Simulation summary

Q: What does LAK give for rutile TiO2 (P42/mnm)?
A: The calculated Eg is 2.28 eV.
Measurements on it find a band gap of 3.0 eV (rutile, direct).

Task: estimate the r²SCAN+rVV10, corrected for spin-orbit coupling result for trirutile Ta2CoO6.
Answer: calculated Eg 1.67 eV
Experiment gives it an optical gap of 3.22 eV (taking the gap as direct, at an unstated temperature, by diffuse reflectance, on a powder).

Task: estimate the AM05 result for wurtzite-derived BeSiN2.
Answer: calculated Eg 4.98 eV

Q: What does PBE0 give for YbKSiS4 (No. 4)?
A: The calculated Eg is 2.91 eV.
Measurements on YbKSiS4 (monoclinic) find a band gap of 2.34 eV (single crystal).

Task: estimate the HISS result for Cs3As (No. 185) (on the r2SCAN+rVV10 structure).
Answer: calculated Eg 0.82 eV

Task: estimate the DFT (r2SCAN) result for defect chalcopyrite CdGa2S4 (I-4).
Answer: calculated Eg 2.73 eV
When CdGa2S4 (I-4) is measured, the band gap is 3.44 eV (defect chalcopyrite, 298 K).

Q: What does r²SCAN+D4 give for rock salt PbSe?
A: The calculated Eg is 0.62 eV.
In the lab, it shows a band gap of 0.26 eV (rocksalt, direct).

Task: estimate the vdW-DF3-opt2 result for Sn2SrSe4 (No. 43) (remark: it relaxed far from the starting structure).
Answer: calculated Eg 1.09 eV

Task: estimate the B3LYP result for InSmBa2Se5 (No. 36) (remark: 4f levels left out).
Answer: calculated Eg 2.32 eV

Task: estimate the SCAN result for Ba6Al4B14O33 (No. 2).
Answer: calculated Eg 5.08 eV

Q: What does hybrid DFT (HSE06) give for RuSe2 (Pa-3)?
A: The calculated Eg is 1.46 eV.
In the lab, it shows a band gap of 0.9 eV.

Task: estimate the r²SCANh result for rock salt NaH.
Answer: calculated Eg 5.02 eV

Q: What does BLYP give for Rb4GeP4S12 (No. 15)?
A: The calculated Eg is 2.03 eV.
Measurements on Rb4GeP4S12 (monoclinic) find a band gap of 3.0 eV.

Task: estimate the HSE06, corrected for spin-orbit coupling result for Sn2ZnSr2OS6 (No. 113).
Answer: calculated Eg 3.18 eV
As measured, it has a band gap of 3.52 eV.

Q: What does PBE0 give for tetragonal TiBaO3 (on the r2SCAN structure)?
A: The calculated Eg is 4.06 eV.
Measurements on it find a band gap of 3.2 eV (tetragonal, approximate).

Task: estimate the hybrid DFT (HSE06) result for ZnS2 (No. 205).
Answer: calculated Eg 2.52 eV
In experiments on it, the band gap is 2.7 eV.